crystal & space group & case & experiment & functional & remark & result \\
\hline
Sr2VSnS6 & P-3m1 & at 1.5 GPa & - & DFT (PBEsol) & - & N(E) within ~0.2 eV of E$_{F}$ 0.333 states/eV per atom; spin polarisation in the vicinity of the Fermi level 93.06 %; largest single-site spin moment (m$_{max}$) 1.046 μ_B \\
ordered In$_{0.5}$Al$_{0.5}$Sb & P-4m2 & uniaxially strained by -1% along [100] & - & DFT (PBEsol) & - & direction-averaged hole mass m$_{h}$ (harmonic mean) 0.080 m₀; E(ε) − E(0) 0.669 meV per atom; uniaxial stress σ (positive in tension) -0.676 GPa \\
BeCd$_{2}$ZnSe$_{4}$ & Pmm2 & - & - & DFT (PBEsol) & - & formation energy from the elements -0.60 eV atom⁻¹ \\
RuFe2Ni & P4/mmm & on the lattice of RuFe2Pt & - & DFT (PBE) & doubtful: it relaxed to a cell whose proportions differ from the given one's by over 8% & net spin moment 1.95 μ_B/atom \\
PbSi$_{5}$N$_{8}$ & I-4 & - & - & PBE+D3(BJ) & - & direction-averaged hole mass m$_{h}$ (harmonic mean) 1.300 m₀ \\
WSSe & P-6m2 & ε$_{biax}$ = +2% in the (0001) plane & WSSe (P3m1): optical gap = 1.89 eV (film, 1 layer, 4 K, reflectance contrast and photoluminescence) & HSE06 hybrid DFT & - & calculated electronic band gap 0.92 eV \\
ordered Nb$_{0.75}$Ta$_{0.25}$O$_{2}$ & Cmmm & at the lattice parameters of Nb$_{3}$VO$_{8}$ & - & r2SCAN meta-GGA & - & mean nearest-neighbor separation 1.966 Å; mean bond length between the Ta site and its 6 nearest neighbours 1.989 Å \\
ordered AlAs$_{0.5}$Sb$_{0.5}$ & R3m & - & - & PET-OMat-S (machine-learned potential) & - & cell volume per atom 26.8 A^3/atom \\
BaCaF2Cl2 & P4mm & - & - & DFT-LDA & - & direction-averaged hole mass m$_{h}$ (harmonic mean) 1.361 m₀; arithmetic mean of the Voigt and Reuss shear moduli 26.52 GPa; Young's modulus (Voigt–Reuss–Hill average) 69.75 GPa; elastic modulus C$_{11}$ 98.19 GPa; elastic modulus C$_{12}$ 37.33 GPa \\
Li3AuI4 & I4/mmm & - & - & DFT (PBEsol) & - & N(E) within ~0.2 eV of E$_{F}$ 0.092 states/eV per atom \\
RuPbS$_{4}$ & Cmmm & - & - & SCAN & - & N(E) within ~0.2 eV of E$_{F}$ 0.839 states/eV per atom \\
HfC & P63mc & started as P63mc (form 2) & - & PET-OMAD-S (machine-learned potential) & - & cell volume per atom 15.5 A^3/atom \\
ordered In$_{0.5}$GaAl$_{0.5}$O$_{3}$ & Cm & P = 6 GPa & - & DFT (PBE) & - & cell volume per atom 10.7 A^3/atom \\
LiPdGaCl$_{6}$ & P-31c & - & - & WC & - & N(E) within ~0.4 eV of E$_{F}$ 0.507 states/eV per atom \\
TiO$_{2}$ & P4$_{2}$/nmc & at the lattice parameters of HfO$_{2}$ & unstrained TiO2 (anatase, I41/amd): hole mass = 0.8 m_e (298 K) & r2SCAN meta-GGA & doubtful & direction-averaged hole mass m$_{h}$ (harmonic mean) 1.236 m₀ \\
Si$_{2}$C$_{3}$ & I-4m2 & uniaxially strained by +2.4% along [001] & - & LAK & - & cell volume per atom 9.6 A^3/atom \\
ScAl2B3N6 & Amm2 & on the lattice of GaAl2B3N6 & - & DFT-LDA & - & CBM effective mass 0.48 m₀ \\
MgZn4O5 & R3m & - & Zn0.8Mg0.2O (alloy, Fm-3m): smallest direct gap = 4.73 eV (film, abstract says band gap) & PBEsol0 & - & calculated E$_{g}$ (direct) 3.312 eV \\
TiTa$_{2}$V$_{5}$C$_{4}$ & P3m1 & -4.5% biaxial strain in (0001), no Poisson relaxation & - & DFT (PBEsol) & - & N(E) within ~0.4 eV of E$_{F}$ 0.556 states/eV per atom; E(ε) − E(0) 95.53 meV per atom; average in-plane stress (σ$_{xx}$ + σ$_{yy}$)/2 (tensile > 0) -32.38 GPa \\
In$_{2}$AlAs$_{3}$ & I-4m2 & - & - & PET-OMat-S (machine-learned potential) & without LO-TO splitting & highest Γ-point phonon frequency 332 1/cm \\
ZnCr$_{2}$O$_{4}$ & Fd-3m & FM & - & r2SCAN meta-GGA & - & net spin moment 0.86 μ_B/atom \\
ordered Ge$_{0.5}$Si$_{0.5}$O$_{2}$ & Cmmm & ε$_{biax}$ = +1.5% in the (001) plane & - & DFT (PBEsol) & - & distance from Si to its farthest first-shell neighbor 1.834 Å; lattice strain Δd/d$_{0}$ of the (001) planes -0.811 % \\
La2O3 & P-3m1 & +1.2% biaxial strain in the (10-10) plane & - & DFT-LDA & - & lowest zone-centre optic mode frequency (negative when imaginary) 105.8 1/cm \\
ordered NbAs$_{0.25}$P$_{0.75}$ & C2 & - & - & DFT (PBE) & - & cell parameter a 4.779 Å; b 11.51 Å; cell length c 4.779 Å; crystallographic density D$_{x}$ 6.819 g/cc; mean nearest-neighbor separation 2.549 Å; β (conventional cell) 90.45 degrees \\
Mn3Fe2O5 & R-3m & - & - & DFT (PBE) & - & crystallographic density D$_{x}$ 5.636 g/cc; mean nearest-neighbor separation 2.181 Å; cell parameter a 3.096 Å; cell length c 37.97 Å; mean bond length between the Fe site and its 6 nearest neighbours 2.177 Å \\
GaAlBN3 & P3m1 & - & - & mBJ & - & direction-averaged hole mass m$_{h}$ (harmonic mean) 0.658 m₀ \\
ordered In$_{0.4}$Ga$_{0.4}$Al$_{0.2}$As & Cm & uniaxially strained by +1.5% along [001] & - & MACE-MPA-0 (machine-learned potential) & - & E(ε) − E(0) 0.714 meV per atom; uniaxial stress σ (positive in tension) 0.623 GPa \\
ordered AlTe$_{0.5}$Se$_{0.5}$ & P-6m2 & +4.5% shear, axes [11-20] and [0001] & - & DFT-LDA & - & calculated electronic band gap 0.71 eV \\
Hf2ZrMoN4 & P3m1 & at 5 GPa & - & DFT (PBEsol) & - & relative volume change -1.784 % \\
ferroelectric orthorhombic ZrO$_{2}$ & - & -3.6% biaxial strain in (100), no Poisson relaxation & - & DFT (PBE) & doubtful & direction-averaged hole mass m$_{h}$ (harmonic mean) 1.739 m₀ \\
rhombohedral Al4C3 & R-3m & - & volume = 11.42 Å³/atom (diffraction) & DFT (PBEsol) & - & cell volume per atom 11.5 A^3/atom \\
Cs2AgNiF6 & R-3m & - & - & PBE+U & - & net spin moment 0.10 μ_B/atom \\